Q: What does r²SCAN give for ilmenite nickel titanium trioxide [R-3]?
A: The net magnetic moment is 0.40 μB per atom.
Experimentally, it has a saturation moment per atom of 0.446 μB (in a saturating field, 1.5 K, pulsed-field magnetisation).

Task: estimate the LDA result for Sr2RuNbO6 [I4/m] ((001) biaxial strain, ε = -1.5%).
Answer: net magnetic moment 0.08 μB per atom

Q: What does PBE give for VS [Cmcm] (on the lattice of VSe)?
A: The net magnetic moment is 0.00 μB per atom.

Q: What does PBEsol give for EuGeN2 [P3m1] (+1.2% uniaxial strain along [1-100])?
A: The net magnetic moment is 1.67 μB per atom.

Q: What does PBE give for LaCeCu2Sn2 [P-3m1] ((11-20) plane strained biaxially by +3%, remaining dimensions unchanged)?
A: The net magnetic moment is 0.15 μB per atom.

Q: What does r²SCAN give for Fe3Pt2Ni3 [Pmmm] (+1.5% shear deformation between [100] and [010])?
A: The net magnetic moment is 1.55 μB per atom.

Task: estimate the RPBE result for CrVO4-type iron orthovanadate (+1.5% shear deformation between [001] and [010]) (remark: not the ground state).
Answer: net magnetic moment 0.83 μB per atom

Q: What does PBEsol give for L10 FePt [P4/mmm]?
A: The net magnetic moment is 1.60 μB per atom.
When it is measured, the net moment is 1.7 μB/atom.

Task: estimate the r²SCAN result for MnZnC2O6 [R-3].
Answer: net magnetic moment 0.50 μB per atom

Q: What does PBE+D3(BJ) give for VAsBr [P3m1]?
A: The net magnetic moment is 0.24 μB per atom.

Q: What does r²SCAN give for bcc elemental iron?
A: The net magnetic moment is 2.65 μB per atom.
Measurements on it find a saturation moment per atom of 2.216 μB (near 0 K).

Task: estimate the PBE result for Fe2Ta4S5Se5 [Cm] (spins ferromagnetic).
Answer: net magnetic moment 0.11 μB per atom

Task: estimate the r²SCAN result for Sr2Ca2Mn9O17 [C2].
Answer: net magnetic moment 1.23 μB per atom

Q: What does r²SCAN give for FePt2Ni [P4/mmm] ((110) plane strained biaxially by +3%, remaining dimensions unchanged)?
A: The net magnetic moment is 1.29 μB per atom.

Q: What does PBE give for RhNiCu [I4mm] (+2% biaxial strain in the (001) plane)?
A: The net magnetic moment is 0.47 μB per atom.

Task: estimate the TPSS result for Tm4CdHgS8 [F-43m].
Answer: net magnetic moment 0.57 μB per atom

Task: estimate the PBE result for CaTiFe4 [F-43m] (on the lattice of CaZrFe4) (remark: doubtful).
Answer: net magnetic moment 0.94 μB per atom

Task: estimate the PBE result for Pt2MnGa [Fm-3m] (constrained to the Co2MnGa lattice).
Answer: net magnetic moment 0.93 μB per atom

Q: What does PBE give for HfMo2IrO8 [C2/m]?
A: The net magnetic moment is 0.24 μB per atom.

Task: estimate the r²SCAN result for NiVO3 [Cmcm].
Answer: net magnetic moment 0.60 μB per atom

Task: estimate the r²SCAN result for Nb4VCr2N7 [C2/m].
Answer: net magnetic moment 0.46 μB per atom

Q: What does PBE give for L12 FePd3?
A: The net magnetic moment is 1.08 μB per atom.
In experiments on it, the saturation moment per atom is 1.147 μB (experimental moment per unit cell).

Task: estimate the PBEsol result for IrCo [C2/m].
Answer: net magnetic moment 0.84 μB per atom

Task: estimate the HSE06 result for MnPSe3 [R-3] (remark: not the ground state).
Answer: net magnetic moment 1.00 μB per atom